DFT results

Task: estimate the vdW-DF-C09 result for a sheet of alpha-TiNBr in Pmmn (2 layers).
Answer: IP 6.09 eV

Q: What does PBE+D3(BJ) give for a 2D form of CdSbSe$_3$ in No. 12 (1L)?
A: The IP is 5.71 eV.

Task: estimate the r2SCAN meta-GGA result for the (10-10) wurtzite HgS surface (thickness t = 3.6 Å).
Answer: IP 5.58 eV
When HgS (phase not stated) is measured, the ionisation energy is 5.9 eV (photoelectric threshold).

Task: estimate the DFT (PBEsol) result for the (100) Ga$_2$Al$_3$P$_2$As$_3$ surface in No. 44 (thickness t = 4.0 Å).
Answer: IP 5.55 eV

Task: estimate the HSE06@PBE result for a (010) slab of GaAl$_2$N$_3$ (t$_{film}$ ≈ 14 Å, surface ∥ parent {110}_cubic, outermost Al → In).
Answer: IP 5.33 eV

Task: estimate the DFT (PBEsol) result for the (010) InGaAlP$_3$ surface in No. 8 (thickness t = 7.9 Å).
Answer: IP 5.48 eV

Q: What does DFT (PBE) give for a 2D form of MoSeTe in No. 186 (2-layer slab) (remark: doubtful)?
A: The IP is 5.47 eV.

Q: What does DFT-LDA give for the (11-20) surface of KBiS2 in R-3m (8.2 Å film)?
A: The IP is 4.64 eV.

Q: What does rev-vdW-DF2 give for a 2D form of romarchite (SnO) (4-layer slab)?
A: The IP is 4.45 eV.
Experiment gives SnO (P4/nmm) an ionisation energy of 4.65 eV (film, p-type, measured in air, photoelectron spectroscopy in air).

Task: estimate the DFT (PBE) result for a (11-20) film of CdGeN2 (about 8 Å thick (on the ordered crystal's own axes), with Hg for the outermost Cd).
Answer: IP 5.36 eV

Q: What does PBE+D4 give for a sheet of Ga2TeSe in P-3m1 (1 layer) (remark: doubtful)?
A: The IP is 5.04 eV.

Task: estimate the WC result for a 2D form of BiSbTe$_3$ (at an in-plane biaxial strain of +0.8%).
Answer: IP 5.16 eV

Q: What does DFT (PBEsol) give for the (100) InGaAs$_2$ surface in No. 5 (thickness t = 21.1 Å)?
A: The IP is 4.85 eV.

Task: estimate the optB88-vdW result for a (11-20) slab of MgZnSe$_2$ (~8 Å thick, outermost Se replaced by Te).
Answer: IP 6.09 eV

Q: What does DFT (PBEsol) give for the (100) surface of Li2ScInO4 in I-4m2 (4.2 Å film)?
A: The IP is 5.38 eV.

Q: What does DFT-LDA give for a 2D form of rhombohedral WS$_2$ (2-layer slab) (remark: doubtful)?
A: The IP is 5.44 eV.
Experiment gives WS2 (R3m) an ionisation energy of 5.74 eV (film, 1 layer).

Q: What does optB88-vdW give for a 2D form of Bi$_4$O$_4$Cl$_3$Br in No. 38 (2-layer slab) (remark: doubtful)?
A: The IP is 7.85 eV.

Q: What does DFT (PBE) give for a sheet of Al2TeSe (remark: doubtful)?
A: The IP is 5.13 eV.

Task: estimate the DFT (PBE) result for the (110) alpha-CuInSe$_2$ surface (thickness t = 8.3 Å).
Answer: IP 5.01 eV
In experiments on CuInSe2 (I-42d), the ionisation energy is 5.65 eV (single crystal, (011) face, photoelectron spectroscopy).

Q: What does DFT-LDA give for the (11-20) surface of Cs2ClI in R-3m (10.0 Å film)?
A: The IP is 5.29 eV.

Q: What does PBE+D3(BJ) give for the (11-20) MgZnO$_2$ surface in No. 156 (thickness t = 4.9 Å)?
A: The IP is 5.63 eV.

Task: estimate the RPBE+D3 result for a 2D form of Sn$_3$GeS$_4$Se$_4$ (remark: doubtful).
Answer: IP 5.89 eV

Q: What does DFT (PBEsol) give for the (110) Pb$_2$SSe surface in No. 99 (thickness t = 9.2 Å)?
A: The IP is 4.46 eV.

Q: What does PBE+D3(BJ) give for a neutral Se$_{\mathrm{Te}}$ center in a sheet of InGaSeTe (36-site supercell) (remark: doubtful)?
A: The IP is 4.99 eV.

Q: What does DFT (PBE) give for a (100) slab of Ga$_2$Al$_2$P$_3$Cl$_3$ (thickness: approx. 10 Å, indexing: ordered cell, substitution: N for outermost P)?
A: The IP is 6.50 eV.

Q: What does DFT (PBE) give for the (11-20) InN surface (thickness t = 5.4 Å)?
A: The IP is 5.20 eV.

Q: What does DFT (PBEsol) give for the (001) ScAlO$_3$ surface in No. 12 (thickness t = 19.2 Å)?
A: The IP is 6.11 eV.

Q: What does DFT (PBEsol) give for the (010) BaH$_2$ surface in No. 62 (thickness t = 4.1 Å)?
A: The IP is 4.14 eV.

Q: What does DFT-LDA give for a 2D form of SnPtS$_4$ in No. 10 (1L)?
A: The IP is 6.18 eV.

Task: estimate the PBEsol+D3(BJ) result for a 2D form of InSbSe$_3$ in No. 160 (2-layer slab) (remark: doubtful).
Answer: IP 5.69 eV

Q: What does DFT (PBE) give for the (11-20) InGa$_2$As$_3$ surface in No. 156 (thickness t = 8.3 Å)?
A: The IP is 4.96 eV.

Task: estimate the DFT-LDA result for the (001) CdAs surface in No. 61 (thickness t = 8.0 Å).
Answer: IP 4.76 eV